Calculated properties

purple plague (AuAl2), at 8 GPa
functional: DFT-PBEsol
DOS within ~0.2 eV of E_F: 0.292 states/eV per atom
average Fermi velocity: 10.97 10⁵ m/s
T_m: 1123 K
expt.: AuAl2 (Fm-3m) at ambient pressure: melting point 1333 K

WC-type NbN, +1% biaxial strain in the (0001) plane, other dimensions held
functional: LDA+SOC
DOS within ~0.2 eV of E_F: 0.126 states/eV per atom

Ti3Sn (space group Pm-3m)
functional: DFT-PBEsol
DOS within ~0.2 eV of E_F: 1.374 states/eV per atom
Voigt–Reuss–Hill shear modulus: 37.03 GPa
polycrystalline Young's modulus (Hill): 101.1 GPa
elastic constant C11: 134.5 GPa
elastic constant C12: 120.6 GPa
elastic constant C44: 92.66 GPa

Li2VF6 (space group P-3m1, no. 164)
functional: DFT-PBE
remark: doubtful: the average over energy may be far from the value at the Fermi level itself, and can even change the other way
DOS within ~0.2 eV of E_F: 0.810 states/eV per atom

Pt2PdNiSi4 (space group Pm, no. 6), -1.5% biaxial strain in the (010) plane
functional: DFT (LDA)
DOS within ~0.2 eV of E_F: 0.249 states/eV per atom
ΔE vs. the undeformed cell: 5.052 meV per atom
⟨σ_∥⟩ (tension positive): -4.069 GPa

Ti6BSnSi (space group P-6)
functional: DFT-PBEsol
DOS within ~0.2 eV of E_F: 0.613 states/eV per atom

Mg6CuSn (space group Amm2, no. 38)
functional: DFT-PBE
DOS within ~0.2 eV of E_F: 0.403 states/eV per atom

ZrPb3 (space group I4/mmm, no. 139)
functional: SCAN
DOS within ~0.2 eV of E_F: 0.573 states/eV per atom

Nb2MoSi6 (space group C222, no. 21), -2.25% biaxial strain in the (001) plane
functional: DFT-r2SCAN
DOS within ~0.2 eV of E_F: 0.350 states/eV per atom
ΔE vs. the undeformed cell: 19.51 meV per atom
⟨σ_∥⟩ (tension positive): -10.02 GPa

rutile VO2, +2% uniaxial strain along [001], other dimensions held
functional: r2SCAN+rVV10
DOS within ~0.2 eV of E_F: 0.469 states/eV per atom
degree of spin polarisation around E_F: 100 %
maximum atom-resolved spin moment: 1.127 μB

Ni2Ge (space group P63/mmc, no. 194), at 5 GPa
functional: DFT-PBE
DOS within ~0.2 eV of E_F: 0.610 states/eV per atom

Ta2NbSi6 (space group C222, no. 21), +2% biaxial strain in the (001) plane, other dimensions held
functional: DFT-r2SCAN
remark: doubtful: the average over energy may be far from the value at the Fermi level itself, and can even change the other way
DOS within ~0.2 eV of E_F: 0.336 states/eV per atom

PtSb (space group F-43m, no. 216)
functional: DFT-PBEsol
DOS within ~0.2 eV of E_F: 0.685 states/eV per atom
average Fermi velocity: 8.098 10⁵ m/s
energy relative to the P63/mmc phase: 366.6 meV per atom

HfMoN2 (space group P-6m2, no. 187)
functional: optB88-vdW
DOS within ~0.2 eV of E_F: 0.462 states/eV per atom
average Fermi velocity: 4.388 10⁵ m/s

Mn3Fe3Ga2 (space group Amm2, no. 38), -3% biaxial strain in the (010) plane
functional: DFT-PBEsol
remark: doubtful
DOS within ~0.2 eV of E_F: 0.929 states/eV per atom
ΔE vs. the undeformed cell: 18.54 meV per atom

ordered Si0.5Ge0.125Sn0.375 (space group P2, no. 3), -3% biaxial strain in the (001) plane
functional: DFT-PBEsol
DOS within ~0.2 eV of E_F: 0.058 states/eV per atom

Hf2TiMoN4 (space group R3m, no. 160), +1.5% biaxial strain in the (11-20) plane
functional: DFT-PBE
DOS within ~0.2 eV of E_F: 0.460 states/eV per atom
ΔE vs. the undeformed cell: 6.800 meV per atom
⟨σ_∥⟩ (tension positive): 6.981 GPa

Ru4Cu3Al3 (space group C2/m)
functional: DFT-r2SCAN
DOS within ~0.2 eV of E_F: 0.719 states/eV per atom

TaNi3 (space group Pmmn, no. 59)
functional: DFT-PBEsol
DOS within ~0.2 eV of E_F: 0.609 states/eV per atom

NbWS4 (space group P-6m2, no. 187)
functional: MS2
DOS within ~0.2 eV of E_F: 0.417 states/eV per atom

Ti2CN (space group R-3m), +2.4% uniaxial strain along [1-100], other dimensions held
functional: DFT-PBE
DOS within ~0.2 eV of E_F: 0.348 states/eV per atom
average Fermi velocity: 5.738 10⁵ m/s
ΔE vs. the undeformed cell: 8.557 meV per atom
tension-positive uniaxial stress: 11.57 GPa

FePt2Ni (space group P4/mmm, no. 123), at 3 GPa
functional: DFT-PBEsol
DOS within ~0.2 eV of E_F: 0.830 states/eV per atom
average Fermi velocity: 3.459 10⁵ m/s
degree of spin polarisation around E_F: -53.86 %
maximum atom-resolved spin moment: 3.190 μB

Cd7Si (space group P4/mmm, no. 123), +1% uniaxial strain along [001]
functional: DFT-r2SCAN
DOS within ~0.2 eV of E_F: 0.341 states/eV per atom
tension-positive uniaxial stress: 0.731 GPa

AgIn2 (space group R3m, no. 160)
functional: PBE+D3(BJ)+SOC
DOS within ~0.2 eV of E_F: 0.397 states/eV per atom

NbMo2S3Se3 (space group P3m1, no. 156)
functional: optB88-vdW
DOS within ~0.2 eV of E_F: 0.316 states/eV per atom

ScPb2PS6 (space group Fm-3m, no. 225), at 2 GPa
functional: optB86b-vdW
DOS within ~0.2 eV of E_F: 0.449 states/eV per atom

W2MoSi6 (space group Fmmm, no. 69)
functional: DFT-PBEsol
remark: doubtful
DOS within ~0.2 eV of E_F: 0.080 states/eV per atom

VNbSi4 (space group C2/m, no. 12)
functional: AM05
remark: doubtful: the average over energy may be far from the value at the Fermi level itself, and can even change the other way
DOS within ~0.2 eV of E_F: 0.356 states/eV per atom

Ag2InSn (space group P3m1, no. 156), +2% biaxial strain in the (0001) plane
functional: DFT (LDA)
remark: doubtful
DOS within ~0.2 eV of E_F: 0.344 states/eV per atom

NbRuO4 (space group Cmmm, no. 65)
functional: r2SCAN+D3(BJ)
DOS within ~0.2 eV of E_F: 0.362 states/eV per atom
degree of spin polarisation around E_F: -69.07 %
maximum atom-resolved spin moment: 0.768 μB

WVSi4 (space group Cmmm, no. 65)
functional: DFT-PBEsol
DOS within ~0.2 eV of E_F: 0.327 states/eV per atom

Zr2PtZn (space group P4mm)
functional: DFT-PBE
DOS within ~0.2 eV of E_F: 0.625 states/eV per atom
average Fermi velocity: 4.064 10⁵ m/s